Calculated properties

beta-Ba(OH)2; r²SCAN; enthalpy of formation: -1.94 eV per atom; vs measured: formation enthalpy -946.5 kJ/mol
Ca3Au9Ga2 (Pnnm); r²SCAN; N(E_F) including spin-orbit coupling: 0.34 per eV per atom
Y3RuB7 (Cmcm); r²SCAN; average Bader volume per Y atom: 13.7 Å^3; average Bader volume per Ru atom: 14.4 Å^3; average Bader volume per B atom: 10.5 Å^3
MgFeTiO4 (P41); r2SCAN+U shifted to the HSE06 gap; direct absorption edge (α = 1 μm⁻¹): 2.98 eV; computed blueshift of the absorption onset from the bandgap: 0.34 eV; direct absorption edge (α = 10 μm⁻¹): 4.13 eV; direct absorption coefficient at 589 nm: 0.00 per μm; η_max of an ideal 0.5 μm thick solar cell (direct transitions only): 4.4 %
C11H8BrN3O (P-1); r2SCAN+rVV10; nearest-neighbour bond length d(H–N): 1.02 Å; nearest-neighbour bond length d(C–H): 1.08 Å; nearest-neighbour bond length d(C–O): 1.23 Å; nearest-neighbour bond length d(C–N): 1.33 Å; distance between nearest carbon atoms: 1.38 Å; nearest-neighbour bond length d(C–Br): 1.90 Å
RhSi3P2 (P1); r²SCAN; second-order elastic constant C44: 80.0 GPa; second-order elastic constant C55: 112 GPa; second-order elastic constant C66: 111 GPa; second-order elastic constant C14: 5.4 GPa; second-order elastic constant C15: 5.5 GPa; second-order elastic constant C16: -20.2 GPa
rock-salt CsCl (Fm-3m); r2SCAN+rVV10; electron effective mass m_n* (density of states): 0.41 m₀; N_C (300 K): 6.7e+18 cm⁻³; spacing of the two lowest CBs: 1.87 eV; effective hole mass: 2.6 m₀; hole DOS mass m_dh: 23 m₀; effective DOS N_v (T = 300 K): 2.8e+21 cm⁻³
Li2(OH)I (Pnma); r²SCAN; hole effective mass along c: 2.3 m₀; hole effective mass along the b axis: 3.3 m₀; a-axis hole mass m_h,a: 3.6 m₀